DFT results

Within HSE06 hybrid DFT, WMoS4 (Pnma) is found to have a theoretical least direct gap of 2.11 eV and a theoretical band gap with spin-orbit coupling of 1.62 eV. As measured, Mo0.5W0.5S2 (alloy, 2H, P63/mmc) has a smallest direct gap of 1.94 eV (80 K, reflectance spectroscopy). As measured, WMoS4 (alloy, P63/mmc) has a band gap of 1.4 eV (photoluminescence at ambient conditions).
Within the study of adsorption in HSE06+D4 (starting from r²SCAN's structures), the (2-11) surface of Sc6HfNb5O24 (P-1) is found to have an adsorption energy of H by HSE06+D4 of -3.06 eV.
KAu (#221) was studied in r²SCAN+rVV10, where its volume equals 28.7 Å³/atom.
HgZn4TeSe4 (Imm2) was studied in r²SCAN+rVV10, where its density equals 6.11 g/cm³, its energy above competing phases equals 50 meV/atom and its cohesive energy equals 2.72 eV/atom.
Within r2SCAN meta-GGA, Ba3Ge2N4 (#12) is found to have a net moment of 0.00 μB/atom.
Within r2SCAN meta-GGA, the (110) surface of SrCu15ZnGa8Al7Te32 (P1) is found to have a surface energy of 0.35 J/m2.
Within r²SCAN+rVV10, a (103)-oriented surface of kesterite Ag2ZnSnS4 is found to have a surface energy of 0.67 J/m2.
Within HSE06+D3, Ba2AsF (#29) is found to have a theoretical least direct gap of 1.96 eV, a theoretical band gap with spin-orbit coupling of 1.82 eV, a density of 5.23 g/cm³ and an energy above competing phases of 53 meV/atom.
Within r2SCAN meta-GGA, Hf3Ti4Nb9Ge8C12 (#160) is found to have a bulk modulus of 194 GPa.
Within DFT (PBEsol), BaLaMgSbO6 (Pc) is found to have a volume of 13.1 Å³/atom.
Within r2SCAN meta-GGA, the (010) surface of KRh2O4 (Pmmn) is found to have a surface energy of 0.50 J/m2.
A (501)-oriented surface of Hf3Sn7O20 (#10) was studied in r2SCAN meta-GGA, where its surface energy equals 1.26 J/m2.
CaTi4Sn3O12 (#59) was studied in HSE06 hybrid DFT, where its theoretical band gap equals 2.81 eV.
Within r2SCAN meta-GGA, MgAl2Ta2WN6 (#63) is found to have a density of 10.33 g/cm³, an energy above competing phases of 73 meV/atom and a cohesive energy of 6.41 eV/atom.
K4P2O6·4H2O (Cc) was studied in G₀W₀@r²SCAN, where its least direct gap by G0W0 from r2SCAN equals 7.85 eV and its excess of the least direct gap over the band gap by G0W0 from r2SCAN equals 0.15 eV.
Hf2ZrO (#9) was studied in r2SCAN meta-GGA, where its density equals 11.06 g/cm³, its energy above competing phases equals 6 meV/atom, its cohesive energy equals 6.79 eV/atom and its states at Fermi level equals 0.27 per eV per atom.